When F₇H₄N (#1) is calculated with HSE, the calculated direct band gap is 9.06 eV.

We ran r²SCAN+rVV10 on Br₃CdNdO (#166) (remark: 4f levels left out) and found that its calculated direct band gap is 3.71 eV.

We ran HSE on CdO₄SnSr (#10) and found that its calculated direct band gap is 3.49 eV, its ρ is 6.62 g cm⁻³ and its energy relative to competing phases is 50 meV per atom.

When NaLi2VO4 (I-42m) is calculated with HSE, the calculated direct band gap is 5.50 eV.

We ran r²SCAN+rVV10 on Cl₆K₂Tc (#225) and found that its calculated direct band gap is 2.08 eV.

When RbBiF6 (R-3) is calculated with HSE, the calculated direct band gap is 5.43 eV.

We ran r²SCAN on O₁₁P₄Zn (#14) and found that its calculated direct band gap is 5.85 eV.

We ran HSE on CeCl₆Cs₂ (#164) and found that its calculated direct band gap is 3.21 eV.

We ran HSE on CdCl₂OPb (#14) and found that its calculated direct band gap is 4.36 eV.

When AsNaS₂ (#9) is calculated with HSE, the calculated direct band gap is 2.25 eV. Experiment gives AsNaS2 (P21/c) a band gap of 2.23 eV.

When scheelite-type AsO₄Sm is calculated with HSE (remark: 4f levels left out), the calculated direct band gap is 6.36 eV.

We ran r²SCAN on InS (#160) and found that its calculated direct band gap is 1.34 eV. In the lab, InS (orthorhombic, Pnnm) shows a smallest direct gap of 2.58 eV (single crystal, 10 K, optical absorption).